Computed values

Q: What does r²SCAN+rVV10 give for SrPb₃ (Pm-3m)?
A: The volume is 30.6 Å³/atom.
When SrPb3 (P4/mmm) is measured, the volume is 30.84 Å³/atom (diffraction).

Task: estimate the r²SCAN result for half-Heusler MnPtSn (F-43m).
Answer: volume 19.9 Å³/atom
As measured, MnPtSn (F-43m) has a volume of 20.48 Å³/atom (diffraction).